Simulation summary

1. Al3PdTaTi (Amm2): GGA-PBEsol (remark: without LO-TO splitting) highest zone-center phonon 353 cm⁻¹
2. In2SSe2 (Imm2): GGA-PBEsol (remark: without LO-TO splitting) highest zone-center phonon 331 cm⁻¹
3. Li2HgSiSe4 (I-42m): GGA-PBEsol (remark: without LO-TO splitting) highest zone-center phonon 434 cm⁻¹
4. MgZnGe2As4 (I-4): MACE-MPA-0 (machine-learned potential) (remark: without LO-TO splitting) highest zone-center phonon 298 cm⁻¹
5. Si2N2O (Cmc21), -1.5% uniaxial strain along [001]: GGA-PBEsol (remark: without LO-TO splitting) highest zone-center phonon 1059 cm⁻¹
6. A15 vanadium-gallium: GAM (remark: without LO-TO splitting) highest zone-center phonon 303 cm⁻¹
7. Cu3AgPd2 (P4/mmm): PET-OMat-S (machine-learned potential) (remark: without LO-TO splitting) highest zone-center phonon 206 cm⁻¹
8. ZnCd3O4 (P-43m), -1% biaxial strain in the (110) plane: WC (remark: without LO-TO splitting) highest zone-center phonon 518 cm⁻¹
9. L21 GaMnCo2, +1.6% uniaxial strain along [110], other dimensions held: GGA-PBEsol (remark: without LO-TO splitting) highest zone-center phonon 270 cm⁻¹; vs observed: GaMnCo2 (Fm-3m): highest zone-centre phonon 260 cm⁻¹ (film, room-temperature infrared reflectance and transmittance)
10. CsGeSbCl6 (P312): GGA-PBEsol (remark: without LO-TO splitting) highest zone-center phonon 243 cm⁻¹
11. V3C2 (R-3c): MACE-MPA-0 (machine-learned potential) (remark: without LO-TO splitting) highest zone-center phonon 615 cm⁻¹
12. LiLuNiSn (F-43m): GGA-PBEsol (remark: without LO-TO splitting) highest zone-center phonon 386 cm⁻¹